HSE06 gives a Se-for-S substitution in Al₂SiS (I4̄2d) (6.25% Se-doped) a calculated largest energy gap near the Fermi level of 1.744 eV and a calculated energy of the lowest unoccupied state relative to the highest occupied state of 1.744 eV. N12-SX predicts that P substituting for O (site 3 of 8) in BiTaO4 (P-1) (1 in 16) has a calculated largest energy gap near the Fermi level of 1.877 eV, a calculated energy of the lowest unoccupied state relative to the highest occupied state of 1.877 eV, a net spin magnetization integrated over the cell of 1 Bohr magnetons and a largest on-site spin moment of 0.372 Bohr magnetons. Experiment gives undoped BiTaO4 (P-1) a band gap of 2.77 eV (powder, UV-visible diffuse reflectance).